compound  symmetry  case  theory  result  experimental value
Pt2Ni2AgRu3  I4mm  -  r²SCAN  density of states N(E) averaged over approximately EF ± 0.2 eV 1.489 states/eV per atom  -
cubic TiRhCoZn  F-43m  -  r²SCAN  incompressibility 205 GPa  -
HfCdMg2  P4/mmm  -  HSE  V/N 21.1 A^3/atom  -
orthorhombic Li3AgI4  Amm2  -  GGA-PBEsol  calculated minimum vertical band gap 2.743 eV  -
rhombohedral Nb3V3RhGa  R3  -  r²SCAN  density of states N(E) averaged over approximately EF ± 0.2 eV 1.083 states/eV per atom  -
Mg2GeSiO6  Cc  +1.2% uniaxial strain along [001]  GGA-PBEsol  strain-induced change in total energy 0.849 meV atom⁻¹; uniaxial stress (tension positive) 2.384 GPa  -
33R-SiC  -  -  Vashishta (force field)  V/N 10.3 A^3/atom  SiC (P3m1): volume 10.34 Å³/atom (diffraction)
TiAu2Zn  P4/mmm  -  WC  density of states N(E) averaged over approximately EF ± 0.2 eV 0.657 states/eV per atom; mean Fermi velocity ⟨vF⟩ 5.010 10⁵ m/s; electron spin polarization in an energy window around EF 16.53 %; maximum site-projected spin moment 0.557 μB  -
monoclinic P4S9  P21/c  -1% uniaxial strain parallel to [100]  HSE06+D3(BJ)  calculated minimum vertical band gap 3.472 eV; hole effective mass mh* harmonically averaged over directions 1.153 m0  -
Cu2FeAlO4  P-3m1  +2% biaxial strain in the (10-10) plane  GGA-PBEsol  lattice parameter c 11.60 Å; volumetric mass density 5.679 g/cm³; mean NN distance 1.882 Å; shortest Fe–neighbor distance in the first coordination shell 1.926 Å; longest center-to-vertex distance in the Fe coordination polyhedron 1.936 Å; relative change in the (10-10) interplanar spacing -1.893 %  -
Rb3TaTe4  I-43m  -  DD-PBE0  calculated minimum vertical band gap 2.533 eV  -
tetragonal Mn3Co  P-4m2  -  GGA-PBEsol  magnetic moment 0.00 μB per atom  -
triclinic C2H18CdN2O12S2  P-1  0.5 GPa  r²SCAN+D3(BJ)  V/N 8.6 A^3/atom  C2H18CdN2O12S2 (P-1) at ambient pressure: volume 9.09 Å³/atom (293 K, diffraction)
monoclinic Fe2Pt2CoNi2  C2/m  -  GGA-PBEsol  V/N 12.2 A^3/atom  -
tetragonal Zr4NO  I41md  -  MACE-MPA-0 (machine-learned potential)  formation energy from the elements -1.54 eV atom⁻¹  -
trigonal BaScO6I  P312  -  HSE  calculated minimum vertical band gap 4.183 eV  -
La2Co2PbGe3Si2  Ima2  -  r²SCAN  formation energy from the elements -0.48 eV atom⁻¹  -
Hf2Pt6C  Fm-3m  -  GGA-PBEsol  density of states N(E) averaged over approximately EF ± 0.2 eV 0.697 states/eV per atom  -
monoclinic AlGa3S4Br4  Cm  -  rVV10  electron band mass 0.31 m0  -
cubic MgTe  Fm-3m  -  rev-vdW-DF2  calculated minimum vertical band gap 2.167 eV  MgTe (F-43m): band gap 3.6 eV
hexagonal MgInB4  P6/mmm  -  GGA-PBEsol  V/N 10.2 A^3/atom  -
hexagonal TiS2  P63mc  -  DFT-LDA  stiffness matrix element C44 11.07 GPa; Poisson's ratio (Voigt–Reuss–Hill average) 0.257  -
trigonal RbInBiH  P3m1  -  HSE  calculated minimum vertical band gap 0.430 eV; hole effective mass mh* harmonically averaged over directions 0.076 m0  -
orthorhombic VMo6Cr  Cmmm  -  HSE  calculated energy gap 0.00 eV  -